Calculated properties

* WSi2N4 in P6_3/mmc, hexagonal: DFT-PBE theoretical Eg^dir 2.35 eV
* Tl2SiKrF6 in I4/mmm, tetragonal: DFT (r2SCAN) theoretical Eg^dir 5.21 eV
* Sr2AsI2 in C2/m: hybrid DFT (HSE06) theoretical Eg^dir 1.63 eV
* K2Cu2HfS4 in P4_2/mcm, tetragonal: DFT-PBE theoretical Eg^dir 2.07 eV
* KMnF4 in P-1: r2SCAN+U+rVV10 theoretical Eg^dir 3.01 eV
* BaTiWO6 in P6322: hybrid DFT (HSE06) theoretical Eg^dir 4.79 eV
* Ba2Ag3P2I in R-3m, rhombohedral: DFT-PBE theoretical Eg^dir 0.96 eV
* RbVF3 in P6_3/mmc, hexagonal: hybrid DFT (HSE06) theoretical Eg^dir 3.52 eV, crystallographic density Dx 3.72 g/cm3
* Cs2CeI4Cl2 in I4/mmm: r2SCAN+rVV10 theoretical Eg^dir 0.86 eV
* Ba3Te4 in Immm, orthorhombic: DFT-PBE theoretical Eg^dir 1.17 eV
* Ba3InS4Cl in I4/mcm, tetragonal: hybrid DFT (HSE06) theoretical Eg^dir 3.98 eV
* AgBiSeCl2 in Cmcm: hybrid DFT (HSE06) theoretical Eg^dir 1.96 eV
* SrCu2SiS4 in I-42m: hybrid DFT (HSE06) theoretical Eg^dir 2.42 eV; vs observed: SrCu2SiS4 (P31): smallest direct gap = 3.4 eV (powder, diffuse reflectance)
* spinel CdRh2O4: hybrid DFT (HSE06) theoretical Eg^dir 2.75 eV
* KFeBr3 in Pnma, orthorhombic: hybrid DFT (HSE06) theoretical Eg^dir 3.98 eV
* orthorhombic CaSnO3: DFT (r2SCAN) theoretical Eg^dir 3.12 eV
* TlSbF6 in C2, monoclinic: hybrid DFT (HSE06) theoretical Eg^dir 5.68 eV
* Na2BeO2 in Ibam, orthorhombic: hybrid DFT (HSE06) theoretical Eg^dir 5.66 eV, crystallographic density Dx 2.84 g/cm3, decomposition energy ΔEd (compound minus competing phases) 8 meV per atom
* Ru2P2SeS in P2_1, monoclinic: hybrid DFT (HSE06) theoretical Eg^dir 2.26 eV
* RaTe in Fm-3m, cubic: hybrid DFT (HSE06) theoretical Eg^dir 2.85 eV
* (PCl3)(POCl2F) in P-1, triclinic: r2SCAN+D4 theoretical Eg^dir 4.53 eV
* CuHgSCl in P2/m, monoclinic: hybrid DFT (HSE06) theoretical Eg^dir 1.64 eV
* LuGaWO6 in P312: DFT (r2SCAN) theoretical Eg^dir 3.28 eV
* LuSBr in Cmcm: r2SCANh theoretical Eg^dir 4.01 eV, crystallographic density Dx 4.91 g/cm3, decomposition energy ΔEd (compound minus competing phases) 6 meV per atom; vs observed: LuSBr (FeOCl type, Pmmn): density = 5.67 g/cm³ (X-ray density)
* BPH2F6 in P2_1/m, monoclinic: r2SCAN+D4 theoretical Eg^dir 6.99 eV
* CsTl2BrF2 in P-3m1: r2SCAN+rVV10 theoretical Eg^dir 3.12 eV
* Cs2LiVS4 in Fddd, orthorhombic: hybrid DFT (HSE06) theoretical Eg^dir 2.62 eV
* LiBiO2 in Ibam, orthorhombic: hybrid DFT (HSE06) theoretical Eg^dir 3.33 eV
* MoSiO5 in P4/n, tetragonal: hybrid DFT (HSE06) theoretical Eg^dir 3.88 eV
* KNi2AlO6 in P-31m, trigonal: hybrid DFT (HSE06) theoretical Eg^dir 3.47 eV
* PbLu2Se4 in P2/m, monoclinic: hybrid DFT (HSE06) theoretical Eg^dir 2.42 eV
* K2PtI6 in P4/mnc, tetragonal: r2SCAN+rVV10 theoretical Eg^dir 1.05 eV; vs observed: optical gap = 1.36 eV (powder)